TiNb5C5 (C2/m); isotropic Eliashberg theory in r2SCAN; superconducting temperature by isotropic Eliashberg theory 1.7 K
monoclinic Ba(VO)2(PO4)2 (P21/c); r2SCAN+U; shear modulus 31 GPa; Young's modulus 83 GPa
Sc2PdGe (P21/m); r²SCAN; spin polarisation of the current, negative for the minority spin 0.00 %; lowest plasma frequency of any direction 0.79 eV; highest plasma frequency of any direction 2.71 eV; resistivity times mean free path 70.0 10⁻¹⁶ Ω m²; resistivity times mean free path, along the best axis 34.5 10⁻¹⁶ Ω m²; resistivity times mean free path, along the worst axis 189.8 10⁻¹⁶ Ω m²
cubic Os3Si7(211) surface (Im-3m); r²SCAN; work function 4.87 eV
monoclinic Ag2MgSiSe4 (Pc), temperature: 600, bands: hse06, carriers: electrons, doping: 19; strained cells' levels (r2SCAN, without spin-orbit coupling); electrons' deformation potential 4.4 eV
orthorhombic HfGeTe3 (Pnma); r2SCAN+rVV10; bulk modulus 22 GPa
orthorhombic Ba3Ga2N4 (Pnna); HSE06; volume 18.1 Å³/atom [experimental value: volume = 18.23 Å³/atom (diffraction)]
orthorhombic HfWSi (Pnma); r2SCAN, from the optical spectrum; plasma energy of the free electrons 3.37 eV